Bi₄Sb₂S₂Te₇ (space group P1), Sn replacing Bi (Sn_Bi) (site 3 of 4), 1-in-8 replacement by r2SCAN+D3(BJ) (remark: doubtful: it includes the strain energy of another functional's geometry) => energy of substitution 0.32 eV
InAuHf (space group Cmcm) by HSE06 (remark: doubtful: it includes the strain energy of another functional's geometry) => E_f -0.36 eV atom⁻¹
BiSbV2O8 (space group I-4) by TM (remark: doubtful: the cell and its end members may not have kept one structure) => mixing energy relative to BiVO₄ and SbVO₄ in the I41/a structure 3.561 meV/atom
FeCo₂Si (space group Fm3̄m), Mg replacing Si (Mg_Si), 1-in-8 replacement by r2SCAN (remark: doubtful: two programs disagree under PBEsol) => density of states within about 0.4 eV of the Fermi energy 0.213 states/eV per atom
MoCuO₄-III, (001) surface plane, 5.8 Å thick film by HSE06 (remark: not the ground state; doubtful: two programs disagree under PBEsol) => net magnetic moment μ 0.17 Bohr magnetons per atom
VSe2N3Cl2 (space group P-1) by r2SCAN+D3(BJ) => calculated density 3.476 g/cm^3, average distance from each atom to its closest neighbor 1.884 angstrom, unit-cell edge length a 5.689 angstrom, unit-cell parameter b 7.084 angstrom, cell length c 7.873 angstrom, average distance from Se to its 2 nearest neighbors 1.749 angstrom
Mg₂Sr₂Sb₃ (space group P1̄), neutral missing Mg atom (v_Mg) (site 2 of 2), 28 atoms per supercell by r2SCAN => average outward displacement of the defect's nearest neighbors -0.032 angstrom, maximum displacement of a host atom from its unrelaxed position 0.217 angstrom
alpha-WP₂ by mBEEF => density of states within about 0.4 eV of the Fermi energy 0.301 states/eV per atom
Ta₃Ti₃C₄Si₂ (space group P3̄m1), neutral missing C atom (v_C) (site 2 of 2), 48 atoms per supercell by PBEsol => density of states within about 0.4 eV of the Fermi energy 0.368 states/eV per atom
Zn₂HgMgSe₂S₂ (space group Cm) by r2SCANh+SOC => volume per atom 23.3 Å³ per atom
BiRhS₂ (space group R3̄m), Mn replacing Rh (Mn_Rh), 25% Mn doping by PBEsol (remark: doubtful) => net magnetic moment of the simulation cell (spin only) 2.437 Bohr magnetons
RbBrF₂ (space group R3̄m), (112̄0) surface plane, 6.8 Å thick film by r2SCAN => theoretical band-gap energy 3.33 eV
MnAu4Al2 (space group I4/mmm), Mg substituting for Mn, 1 in 4 by HSE06 (remark: doubtful: it includes the strain energy of another functional's geometry) => energy of substitution -0.49 eV
Al₃Ga₂ScN₆ (space group P3m1), neutral missing N atom (v_N) (site 6 of 6), relative to the pure elements, supercell of 36 atoms by PBEsol => defect formation enthalpy ΔHf 4.09 eV
Ruddlesden-Popper TiSr₂O₄ (space group I4/mmm) by PBEsol => volume per atom 13.4 Å³ per atom [expt.: volume = 13.58 Å³/atom (diffraction)]
Cr₄V₅ (space group I4/mmm) by MACE-MPA-0 (machine-learned potential) => stiffness matrix element C44 59.67 GPa, Poisson's ratio (Hill) 0.348, polycrystalline longitudinal elastic wave velocity vl 7.231 km s⁻¹, transverse acoustic velocity vT in polycrystalline form 3.491 km s⁻¹, Debye temperature from elastic constants 502.5 K
Zr4C3O (space group Cmmm), neutral O vacancy, 32-atom cell by HSE06 => density of states within about 0.4 eV of the Fermi energy 0.206 states/eV per atom
BiCd₂Ag₃O₆ (space group C2/m), (010) surface plane, 5.1 Å thick film by r2SCAN => electron affinity (EA) 4.72 eV
LiRbBr₂ (space group Immm), neutral missing Li atom (v_Li), 40 atoms per supercell by WC => theoretical max. energy gap near EF 3.983 eV, theoretical occupied-unoccupied gap 0.377 eV
Heusler Co2MnGa (space group Fm-3m), Nb substituting for Ga, 1 in 8 by r2SCAN+rVV10 => energy of substitution 0.14 eV
MoPtPdNi (space group P4mm) by PBEsol => compression modulus 250 GPa
Cu₂SiSeTe₂ (space group Cmc2₁) by TASK => electron effective mass m* 0.51 m₀
Co₂MnSi (space group P4/mmm), Sb replacing Si (Sb_Si), 1-in-8 replacement by r2SCAN+rVV10 => energy of substitution 1.82 eV
VHfO₄ (space group Pmmm) by HSE06 (remark: doubtful: it includes the strain energy of another functional's geometry) => E_f -3.00 eV atom⁻¹
O′3-type Na₃SbCo₂O₆, (010) surface plane, 9.1 Å thick film by r2SCAN+rVV10 => maximum local spin moment 2.634 Bohr magnetons
ZrTl₂Br₆, thin film exposing the (001) face, ≈12-Å-thick layer with the outermost Br substituted by Cl, indices in the ordered crystal's lattice basis by N12-SX => electron affinity (EA) 3.43 eV
Pd₄Ru₄Sb₃As (space group P4̄3m) by PBEsol => volume per atom 17.5 Å³ per atom
CuAu₂RhBa₈ (space group P2/m), neutral native Cu interstitial (Cuᵢ), 24 atoms per supercell by PBEsol => density of states within about 0.4 eV of the Fermi energy 0.749 states/eV per atom
MgSbSe₂Br (space group C2/m) by PBEsol => electron effective mass m* 0.29 m₀
AuPd₈ (space group I4/mmm), neutral missing Pd atom (v_Pd) (next to 2 Au and 10 Pd), Au-rich case, periodic cell with 27 atoms by PBEsol => defect formation enthalpy ΔHf 1.37 eV
Sc2Ir3Sn2 (space group R3m) by HSE12s => density of states within about 0.4 eV of the Fermi energy 0.280 states/eV per atom
D03 YMg₃, neutral missing Mg atom (v_Mg) (next to 8 Mg), 32 atoms per supercell by mBEEF => density of states within about 0.4 eV of the Fermi energy 0.472 states/eV per atom